DFT results

PBE+D3(BJ) gives Bi2Sb4Se2Te7 (Cm) ((100) in-plane biaxial strain of +3%) a lattice constant a of 21.74 Å, a lattice constant b of 4.383 Å, a lattice constant c of 10.50 Å, a density of 6.659 g/cm³, a mean distance to the nearest neighbour of 2.974 Å and a shortest distance from Sb to its first shell of neighbours of 2.775 Å.
PBE predicts that Sc4GaN5 (C2/m) has a lowest optical phonon at the zone centre (negative if imaginary) of 108.7 cm⁻¹.
PBEsol gives Y3TiO6 (P-62m) ((0001) in-plane biaxial strain of +1%) a density of states within about 0.2 eV of the Fermi level of 0.467 states/eV per atom, a spin polarisation near the Fermi level of 69.86 %, a largest spin moment on one atom of 0.504 μB, an energy relative to the unstrained cell of 1.344 meV/atom and a mean in-plane stress, positive in tension of 1.471 GPa.
PBEsol predicts that AlVC2 (P3m1) (ε_[0001] = +2%, uniaxial) (remark: doubtful: the average over energy may be far from the value at the Fermi level itself, and can even change the other way) has a density of states within about 0.4 eV of the Fermi level of 0.353 states/eV per atom and a spin polarisation near the Fermi level of 7.32 %.
PBE gives InGaO3 (P63/mmc) (remark: without LO-TO splitting) a top optical phonon of 624 cm-1.
LAK gives Zr5C2P3 (R-3m) a density of states within about 0.2 eV of the Fermi level of 0.240 states/eV per atom.
In the lab, unstrained Ba2PCl (R-3m) shows a = 4.631, c = 22.71 Å (diffraction). In the lab, unstrained Ba2PCl (anti-α-NaFeO2 type, R-3m) shows a density of 4.01 g/cm³. LDA predicts that Ba2PCl (R-3m) (ε_[1-100] = +1.5%, uniaxial) has a lattice constant c of 21.64 Å, a density of 4.325 g/cm³, a mean distance to the nearest neighbour of 3.157 Å, a shortest distance from P to its first shell of neighbours of 3.118 Å, a longest distance from P to its first shell of neighbours of 3.132 Å and a mean transverse strain of -0.522 %.
PBE0@PBE predicts that Zn3S2Se (Imm2) ((010)-plane biaxial strain: -3%, cell clamped out of plane) has a theoretical band gap of 3.85 eV.
PBEsol predicts that a 2D sheet of GaS (-1.5% in-plane uniaxial strain perpendicular to the shortest lattice vector) (remark: doubtful) has a mean distance to the nearest neighbour of 2.315 Å and a shortest distance from Ga to its first shell of neighbours of 2.315 Å.
MACE-MPA-0 (machine-learned potential) predicts that Ba2SrZr3O9 (P4/mmm) has a shear modulus (Hill average) of 85.52 GPa, a Young's modulus (Hill average) of 216.0 GPa, an elastic constant C11 of 294.2 GPa, an elastic constant C12 of 81.64 GPa, an elastic constant C13 of 80.17 GPa and an elastic constant C33 of 293.1 GPa.
MACE-MPA-0 (machine-learned potential) gives SnSiO4 (P2) a volume of 14.8 Å³/atom.
r2SCAN predicts that AlPb2TaO6 (Pmm2) has a hole mass (harmonic mean over directions) of 0.509 m_e.
Experiment gives unstrained Cs3AlF6 (Fm-3m) a volume of 20.26 Å³/atom (diffraction). r2SCAN gives cubic Cs3AlF6 (ε_[111] = +2%, uniaxial) a volume of 19.9 Å³/atom.
SevenNet-0 (machine-learned potential) gives YNi2B2C (I4/mmm) a volume of 10.9 Å³/atom.
r²SCAN+rVV10 gives InTe (P63/mmc) (remark: without LO-TO splitting) a top optical phonon of 207 cm-1.
MACE-MPA-0 (machine-learned potential) gives Cu2CeYSe4 (C2/m) (remark: without LO-TO splitting) a top optical phonon of 202 cm-1.